Computed values

tetragonal NbN in I41md by MACE-MPA-0 (machine-learned potential) => compression modulus 355 GPa; vs lab value: NbN (hexagonal epsilon-NbN, P63/mmc): bulk modulus 373.3 GPa (ceramic, 300 K, ultrasonic interferometry)
tetragonal Cu3Se2 in P4mm by PBE => calculated band gap 0.0 eV
Hf2Se3S, sheet by PBEsol => mh* (harmonic average over directions) 0.173 mₑ
hexagonal BN in P-6m2, -1% uniaxial strain parallel to [11-20] by GFN1-xTB (tight binding) (remark: without LO-TO splitting) => highest-frequency Γ mode without LO–TO splitting 1283 cm-1; vs lab value: unstrained BN (hexagonal, AA' stacking, P63/mmc): highest zone-centre phonon 1367 cm⁻¹ (infrared spectroscopy)
trigonal Sn4Ge2SeTe5 in P3m1, -1.5% equibiaxial strain in (0001) by PBE => E(ε) − E(0) 3.140 meV per atom, avg. in-plane stress (+ = tension) -1.058 GPa
wurtzite LiCl, +1.6% uniaxial strain parallel to [0001] by PBE0 => calculated band gap 8.1 eV; vs lab value: unstrained LiCl (NaCl structure, Fm-3m): band gap 9.5 eV (approximate value)
monoclinic SnSi7 in Pm, +0.5% equibiaxial strain in (001) by PBEsol => unit-cell parameter a 6.514 Å, b-axis length 3.936 Å, c-axis lattice parameter 6.783 Å, mass density 3.010 g cm⁻³, average nearest-neighbor distance 2.380 Å, d_min(Si–first shell) 2.316 Å
orthorhombic HFeO2 in Cmcm by PBEsol (remark: not the ground state) => ΔEf -1.1 eV per atom; vs lab value: formation enthalpy -549.6 kJ/mol, or -1.424 eV/atom (powder, 298.15 K, acid-solution calorimetry)
tetragonal Fe2CdO4 in I41/amd, under +4.5% shear between [110] and [001] by HSE06 => magnetization M 0.0 μB per atom
tetragonal Y6GaC2Pb in P4/mmm by LDA => cell volume per atom 22 Å3/atom
trigonal AlIn2P3 in P3m1 by PBE+D4 => calculated band gap 1.2 eV
NbPS in Immm, +1% uniaxial strain along [100] by PBEsol => density of states N(E) averaged over approximately EF ± 0.2 eV 0.587 states/eV per atom, E(ε) − E(0) 0.639 meV per atom, applied uniaxial stress (σ > 0 for tension) 1.469 GPa
tetragonal In3NAs2 in I-4m2 by PBE+D3(BJ) => cell volume per atom 24 Å3/atom
orthorhombic RuS2 in Pnnm by PBEsol => cell volume per atom 15 Å3/atom; vs lab value: RuS2 (Pa-3): volume 14.72 Å³/atom (diffraction)
rhombohedral AlScO3 in R3, R3-ordered, unlike-pair fraction 62% by PBEsol (remark: doubtful) => mh* (harmonic average over directions) 1.316 mₑ
tetragonal NbYO4 in P-4m2 by rVV10 => mh* (harmonic average over directions) 1.403 mₑ